PBEsol run on monoclinic AlNO4 [P21] finished: incompressibility = 48 GPa
PET-OMat-S+D3(BJ) (machine-learned potential) run on orthorhombic AsSbSe3 [Pnma] finished: incompressibility = 28 GPa
LDA run on cubic cesium lead iodide CsPbI3 [Pm-3m], with the lattice vectors of CsPbBr3 finished: incompressibility = 46 GPa; vs experiment: unstrained CsPbI3 (Pnma): bulk modulus = 14 GPa (powder, synchrotron XRD in a diamond anvil cell)
MACE-MPA-0 (machine-learned potential) run on CoAgCu2 [P2] finished: incompressibility = 130 GPa
MACE-MPA-0+D3(BJ) (machine-learned potential) run on Al4P3As [Amm2] finished: incompressibility = 100 GPa
GFN1-xTB (tight binding) run on SnSi2 [Imma] finished: incompressibility = 79 GPa
LDA run on cubic K3Bi [Fm-3m] finished: incompressibility = 16 GPa
PBE run on orthorhombic ruthenium antimonide Ru3Sb [Pmmn] finished: incompressibility = 224 GPa
PET-OMAD-S (machine-learned potential) run on monoclinic yttrium scandium gallium nitride Y6ScGaN8 [C2/m] finished: incompressibility = 167 GPa
RPBE run on Ti [Fm-3m] finished: incompressibility = 104 GPa; vs experiment: Ti (α (hcp), P63/mmc): bulk modulus = 105.1 GPa
r2SCAN run on cubic Ti-Au compound TiAu [Pm-3m], with the lattice vectors of TiZn finished: incompressibility = 260 GPa
SevenNet-l3i5 (machine-learned potential) run on trigonal SnSi4C5 [P3m1] finished: incompressibility = 204 GPa
MACE-MPA-0 (machine-learned potential) run on tetragonal scandium iridium silicide ScIrSi3 [I4mm] finished: incompressibility = 136 GPa
PBEsol run on rock-salt YAs [Fm-3m] finished: incompressibility = 83 GPa
PBE run on beta′-AgMg finished: incompressibility = 64 GPa; vs experiment: bulk modulus = 66 GPa
PBE run on monoclinic scandium aluminum gallium nitride ScAlGaN3 [C2/c] finished: incompressibility = 209 GPa
PET-OMat-S (machine-learned potential) run on cubic Hf-Zr-Pd-Al compound HfZrPdAl [F-43m] finished: incompressibility = 109 GPa
PET-OMat-S (machine-learned potential) run on rhombohedral molybdenum thallium telluride Mo6TlTe8 [R-3] finished: incompressibility = 39 GPa
PBE run on Zn2NiO3 [P-3m1], on the lattice of Mn2NiO3 finished: incompressibility = 145 GPa
GFN1-xTB (tight binding) run on orthorhombic BAl5As6 [Pmm2] finished: incompressibility = 76 GPa
rev-vdW-DF2 run on cubic C [Fd-3m] finished: incompressibility = 429 GPa; vs experiment: bulk modulus = 443 GPa (diamond, polycrystal, CVD diamond)
GFN1-xTB (tight binding) run on rhombohedral gallium aluminum arsenide Ga4AlAs5 [R3m] finished: incompressibility = 56 GPa
Stillinger-Weber (force field) run on rhombohedral cadmium zinc sulfide CdZn4S5 [R3m] finished: incompressibility = 79 GPa
SevenNet-l3i5 (machine-learned potential) run on cubic Nb-W compound NbW [Pm-3m] finished: incompressibility = 250 GPa
r2SCAN run on orthorhombic Ru-Bi compound RuBi2 [Pnnm] finished: incompressibility = 103 GPa
PBE run on orthorhombic magnesium zinc selenide MgZn2Se3 [Pmm2] finished: incompressibility = 52 GPa
LDA run on RbBiO3 [Pm-3m] finished: incompressibility = 94 GPa
SevenNet-0 (machine-learned potential) run on monoclinic WGeSi [Cm] finished: incompressibility = 166 GPa
PBE run on tetragonal Zr2CN [P4/mmm] finished: incompressibility = 238 GPa
PET-OMat-S+D3(BJ) (machine-learned potential) run on trigonal Ga2PAs [P3m1] finished: incompressibility = 73 GPa
MACE-MPA-0 (machine-learned potential) run on trigonal aluminum copper indium oxide AlCu2InO4 [P-3m1] finished: incompressibility = 130 GPa
MACE-MPA-0 (machine-learned potential) run on Eu2AgCuSb2 [P-6m2] finished: incompressibility = 52 GPa